GGA-PBEsol run on c-HfO2 finished: volume per atom = 11 Å3/atom; vs measured: volume = 11.15 Å³/atom (diffraction)
GGA-PBE run on AlNbO6Sr2 (P4/mmm) finished: volume per atom = 12 Å3/atom
PBE+D3(BJ) run on HfSnTe4 (P-3m1) finished: volume per atom = 30 Å3/atom
PBE+U run on CrMnO6Ti2 (P1) finished: volume per atom = 11 Å3/atom
PET-OMat-S (machine-learned potential) run on EuO3Ti (Pm-3m), under 6 GPa finished: volume per atom = 12 Å3/atom; vs measured: EuO3Ti (Pm-3m) at ambient pressure: volume = 11.91 Å³/atom (diffraction)
DFT-LDA run on NiPt2Si6 (P-3m1) finished: volume per atom = 15 Å3/atom
r²SCAN run on AlCu (P-1), uniaxial [001] strain of +1% finished: volume per atom = 14 Å3/atom; vs measured: unstrained AlCu (C2/m): volume = 14.03 Å³/atom (diffraction)
GGA-PBE run on Co3FeMnPd3 (P4mm), under biaxial strain of +0.8% in the (001) plane finished: volume per atom = 13 Å3/atom
r²SCAN run on Ag3Pt (Pm-3m) finished: volume per atom = 17 Å3/atom
DFT-LDA run on AlBN2 (P3m1) finished: volume per atom = 8 Å3/atom
PET-OMat-S (machine-learned potential) run on Li4Sr (P63/mmc) finished: volume per atom = 27 Å3/atom
SevenNet-0 (machine-learned potential) run on CdPSbSn (R3m), under 2 GPa finished: volume per atom = 29 Å3/atom
EAM (force field) run on AgAlNi2 (P3m1) finished: volume per atom = 14 Å3/atom
r²SCAN run on GeNi3PtSi (P3m1) finished: volume per atom = 12 Å3/atom
PBE+D3(BJ) run on ordered VW0.5Mo0.5S4 (P-6m2), uniaxial [1-100] strain of -1% finished: volume per atom = 17 Å3/atom
PBE+SOC run on rock-salt PY finished: volume per atom = 23 Å3/atom; vs measured: volume = 22.69 Å³/atom (diffraction)